crystal, symmetry, case, theory, result, experimental value
WC-type TaC, "P-6m2, No. 187", -, HSE06, elastic constant C13 133.3 GPa; elastic constant C33 836.8 GPa; elastic constant C44 80.24 GPa; Poisson's ratio from the Hill-averaged bulk and shear moduli 0.295; polycrystalline longitudinal sound velocity 6.057 km s⁻¹; shear sound speed (polycrystalline) 3.269 km s⁻¹, TaC (Fm-3m): Poisson's ratio = 0.24 (experiment of Brown et al. 1966)
Ir-Co compound IrCo5, "P-62m, No. 189", -, PBEsol, elastic constant C13 134.7 GPa; elastic constant C33 450.6 GPa; elastic constant C44 117.1 GPa; largest single-site spin moment (m_max) 1.698 μ_B; Poisson's ratio from the Hill-averaged bulk and shear moduli 0.275; polycrystalline longitudinal sound velocity 5.848 km s⁻¹, -
InAl4PSb4, "I-4, No. 82", under 1 GPa pressure, r2SCAN, elastic constant C13 47.69 GPa; elastic constant C33 94.41 GPa; elastic constant C44 43.00 GPa; Poisson's ratio from the Hill-averaged bulk and shear moduli 0.274; polycrystalline longitudinal sound velocity 4.944 km s⁻¹; shear sound speed (polycrystalline) 2.757 km s⁻¹, -
CdPb2Br6 (cadmium lead bromide), "R-3m, No. 166", -, rVV10, elastic constant C13 13.33 GPa; elastic constant C33 24.63 GPa; elastic constant C44 7.81 GPa; Poisson's ratio from the Hill-averaged bulk and shear moduli 0.324, -
Zr-Ta-Nb compound ZrTaNb, "P3m1, No. 156", -, PBEsol, elastic constant C13 115.4 GPa; elastic constant C33 213.0 GPa; elastic constant C44 46.00 GPa; Poisson's ratio from the Hill-averaged bulk and shear moduli 0.387; polycrystalline longitudinal sound velocity 4.336 km s⁻¹; shear sound speed (polycrystalline) 1.862 km s⁻¹, -
LaInS2 (lanthanum indium sulfide), "R-3m, No. 166", -, r2SCAN, elastic constant C13 28.35 GPa; elastic constant C33 61.32 GPa; elastic constant C44 18.43 GPa; Poisson's ratio from the Hill-averaged bulk and shear moduli 0.294; polycrystalline longitudinal sound velocity 3.875 km s⁻¹; shear sound speed (polycrystalline) 2.092 km s⁻¹, -
Fe-Co compound FeCo8, "I4/mmm, No. 139", -, PBEsol, elastic constant C13 196.2 GPa; elastic constant C33 323.4 GPa; elastic constant C44 155.1 GPa; largest single-site spin moment (m_max) 2.574 μ_B; Poisson's ratio from the Hill-averaged bulk and shear moduli 0.301; polycrystalline longitudinal sound velocity 6.454 km s⁻¹, -
GaSnO3 (gallium tin oxide), "P-31m, No. 162", at the lattice parameters of AlSnO3, PBEsol, elastic constant C13 82.61 GPa; elastic constant C33 178.2 GPa; elastic constant C44 12.43 GPa; Poisson's ratio from the Hill-averaged bulk and shear moduli 0.387, -
KSrAs (potassium strontium arsenide), "P4/nmm, No. 129", -, PBEsol, elastic constant C13 15.88 GPa; elastic constant C33 32.04 GPa; elastic constant C44 1.22 GPa; median optical excitation energy 3.287 eV; Poisson's ratio from the Hill-averaged bulk and shear moduli 0.374, -
HfS (hafnium sulfide), "P6_3/mmc, No. 194", -, r2SCAN, elastic constant C13 96.58 GPa; elastic constant C33 303.0 GPa; elastic constant C44 162.5 GPa; Poisson's ratio from the Hill-averaged bulk and shear moduli 0.243; polycrystalline longitudinal sound velocity 5.291 km s⁻¹; shear sound speed (polycrystalline) 3.083 km s⁻¹, -
BeCdHgS3 (beryllium cadmium mercury sulfide), "P3m1, No. 156", -, r2SCAN, elastic constant C13 50.35 GPa; elastic constant C33 143.7 GPa; elastic constant C44 17.86 GPa; Poisson's ratio from the Hill-averaged bulk and shear moduli 0.377; polycrystalline longitudinal sound velocity 4.077 km s⁻¹; shear sound speed (polycrystalline) 1.814 km s⁻¹, -
In2GaAl2N5 (indium gallium aluminum nitride), "I-4m2, No. 119", -, PBEsol, "elastic constant C13 139.1 GPa; elastic constant C33 228.6 GPa; elastic constant C44 109.5 GPa; Poisson's ratio from the Hill-averaged bulk and shear moduli 0.294; theoretical Vickers hardness (H_v, empirical model) 12.23 GPa; polycrystalline longitudinal sound velocity 7.024 km s⁻¹", -
Sn2SBr2, "R-3m, No. 166", -, rev-vdW-DF2, elastic constant C13 14.98 GPa; elastic constant C33 28.58 GPa; elastic constant C44 10.66 GPa; Poisson's ratio from the Hill-averaged bulk and shear moduli 0.284, -
SrCrF6 (strontium chromium fluoride), "R-3m, No. 166", -, PBEsol, elastic constant C13 39.42 GPa; elastic constant C33 130.0 GPa; elastic constant C44 20.05 GPa; largest single-site spin moment (m_max) 1.698 μ_B; Poisson's ratio from the Hill-averaged bulk and shear moduli 0.356; polycrystalline longitudinal sound velocity 4.650 km s⁻¹, -
Ca2CN2H2, "P-3m1, No. 164", -, HSE06, elastic constant C13 37.98 GPa; elastic constant C33 131.0 GPa; elastic constant C44 13.56 GPa; Poisson's ratio from the Hill-averaged bulk and shear moduli 0.322; polycrystalline longitudinal sound velocity 6.572 km s⁻¹; shear sound speed (polycrystalline) 3.367 km s⁻¹, -
Ta-Co-Ni compound TaCoNi2, "P4/mmm, No. 123", -, r2SCAN, elastic constant C13 181.2 GPa; elastic constant C33 390.4 GPa; elastic constant C44 149.4 GPa; Poisson's ratio from the Hill-averaged bulk and shear moduli 0.286; polycrystalline longitudinal sound velocity 5.798 km s⁻¹; shear sound speed (polycrystalline) 3.176 km s⁻¹, -
Co-Ru-Ni-Cu compound CoRuNi2Cu8, "I4/mmm, No. 139", -, r2SCAN, elastic constant C13 162.3 GPa; elastic constant C33 228.8 GPa; elastic constant C44 107.6 GPa; largest single-site spin moment (m_max) 2.049 μ_B; Poisson's ratio from the Hill-averaged bulk and shear moduli 0.356, -
Ni-Al compound Ni8Al, "I4/mmm, No. 139", -, PBEsol, elastic constant C13 178.6 GPa; elastic constant C33 297.4 GPa; elastic constant C44 142.9 GPa; largest single-site spin moment (m_max) 0.413 μ_B; Poisson's ratio from the Hill-averaged bulk and shear moduli 0.301; polycrystalline longitudinal sound velocity 6.381 km s⁻¹, -
Ag-Cu-Al compound Ag2CuAl, "P4/mmm, No. 123", -, PBEsol, elastic constant C13 119.0 GPa; elastic constant C33 139.1 GPa; elastic constant C44 65.92 GPa; Poisson's ratio from the Hill-averaged bulk and shear moduli 0.366; polycrystalline longitudinal sound velocity 4.570 km s⁻¹; shear sound speed (polycrystalline) 2.102 km s⁻¹, -
Zr2MoAu, P4/mmm, -, r2SCAN, elastic constant C13 110.4 GPa; elastic constant C33 189.7 GPa; elastic constant C44 34.69 GPa; Poisson's ratio from the Hill-averaged bulk and shear moduli 0.373; polycrystalline longitudinal sound velocity 4.432 km s⁻¹; shear sound speed (polycrystalline) 1.994 km s⁻¹, -
SrO3 (strontium oxide), "P-42_1m, No. 113", -, PBEsol, elastic constant C13 33.27 GPa; elastic constant C33 157.1 GPa; elastic constant C44 33.80 GPa; Poisson's ratio from the Hill-averaged bulk and shear moduli 0.264; polycrystalline longitudinal sound velocity 5.532 km s⁻¹; shear sound speed (polycrystalline) 3.134 km s⁻¹, -
Mg-In compound MgIn2, "I4/mmm, No. 139", -, PBEsol, elastic constant C13 36.78 GPa; elastic constant C33 64.94 GPa; elastic constant C44 6.43 GPa; Poisson's ratio from the Hill-averaged bulk and shear moduli 0.409; polycrystalline longitudinal sound velocity 3.067 km s⁻¹; shear sound speed (polycrystalline) 1.204 km s⁻¹, -
ZrSn2S6 (zirconium tin sulfide), "P-3m1, No. 164", -, r2SCAN+D3(BJ), elastic constant C13 10.22 GPa; elastic constant C33 32.35 GPa; elastic constant C44 9.64 GPa; Poisson's ratio from the Hill-averaged bulk and shear moduli 0.232, -
NiAs-type NbS, "P6_3/mmc, No. 194", NiAs-type before relaxation, PBEsol, elastic constant C13 151.1 GPa; elastic constant C33 374.4 GPa; elastic constant C44 190.6 GPa; Poisson's ratio from the Hill-averaged bulk and shear moduli 0.265; polycrystalline longitudinal sound velocity 7.119 km s⁻¹; shear sound speed (polycrystalline) 4.025 km s⁻¹, -
Sr-Al-Bi compound SrAlBi2, "P4/mmm, No. 123", -, PBEsol, elastic constant C13 30.90 GPa; elastic constant C33 64.32 GPa; elastic constant C44 21.02 GPa; Poisson's ratio from the Hill-averaged bulk and shear moduli 0.316; polycrystalline longitudinal sound velocity 2.995 km s⁻¹; shear sound speed (polycrystalline) 1.555 km s⁻¹, -
Sn4TiSSe9, "P3m1, No. 156", -, r2SCAN+rVV10, elastic constant C13 11.88 GPa; elastic constant C33 29.75 GPa; elastic constant C44 8.78 GPa; Poisson's ratio from the Hill-averaged bulk and shear moduli 0.246, -
Li2O (lithium oxide), "P4_2/mnm, No. 136", -, PBEsol, elastic constant C13 38.24 GPa; elastic constant C33 187.2 GPa; elastic constant C44 56.30 GPa; Poisson's ratio from the Hill-averaged bulk and shear moduli 0.312, -
V-W-Fe compound V2WFe2, "R-3m, No. 166", -, PBEsol, elastic constant C13 151.3 GPa; elastic constant C33 363.3 GPa; elastic constant C44 107.8 GPa; largest single-site spin moment (m_max) 1.694 μ_B; Poisson's ratio from the Hill-averaged bulk and shear moduli 0.289; polycrystalline longitudinal sound velocity 5.974 km s⁻¹, -
Nb-Pt-Ni compound NbPt2Ni, "I4/mmm, No. 139", -, HSE06, elastic constant C13 209.7 GPa; elastic constant C33 399.9 GPa; elastic constant C44 142.9 GPa; Poisson's ratio from the Hill-averaged bulk and shear moduli 0.307; polycrystalline longitudinal sound velocity 5.234 km s⁻¹; shear sound speed (polycrystalline) 2.763 km s⁻¹, -
ZnAl2SnN4 (zinc aluminum tin nitride), "I-42m, No. 121", -, PBEsol, elastic constant C13 141.4 GPa; elastic constant C33 245.2 GPa; elastic constant C44 128.9 GPa; Poisson's ratio from the Hill-averaged bulk and shear moduli 0.283; polycrystalline longitudinal sound velocity 7.543 km s⁻¹; shear sound speed (polycrystalline) 4.151 km s⁻¹, -
Bi2OS2, "P4/nmm, No. 129", -, HSE06+D3(BJ), elastic constant C13 39.44 GPa; elastic constant C33 94.98 GPa; elastic constant C44 18.55 GPa; Poisson's ratio from the Hill-averaged bulk and shear moduli 0.301, -
Hf-Fe-Cu compound Hf4FeCu3, "P4/mmm, No. 123", -, r2SCAN, elastic constant C13 111.3 GPa; elastic constant C33 190.1 GPa; elastic constant C44 53.59 GPa; largest single-site spin moment (m_max) 1.528 μ_B; Poisson's ratio from the Hill-averaged bulk and shear moduli 0.340; polycrystalline longitudinal sound velocity 4.134 km s⁻¹, -